Simulation summary

MgPrGa (P-62m)
functional: DFT (r2SCAN)
volume per atom: 24.6 Å³/atom
experiment: volume = 24.39 Å³/atom (diffraction)

In2BP3 (I-4m2)
functional: MACE-MPA-0 (machine-learned potential)
c44: 30.84 GPa
Hill-averaged Poisson ratio: 0.344
theoretical Vickers hardness (Hv, empirical model): 3.837 GPa
longitudinal sound velocity vl (polycrystalline): 4.923 km s⁻¹
transverse sound velocity vt of the polycrystalline aggregate: 2.401 km s⁻¹
Debye temperature from elastic wave velocities: 291.4 K

Cr4Ga (I4/m), vanadium-for-Cr substitution, 12.5% V
functional: HISS
remark: doubtful: the average over energy may be far from the value at the Fermi level itself, and can even change the other way
density of states within about 0.4 eV of the Fermi energy: 0.368 states/eV per atom

YZn2Ga2 (I4/mmm), (100) surface plane, 8.1 Å film
functional: DFT (LDA)
E_vac − EF: 4.38 eV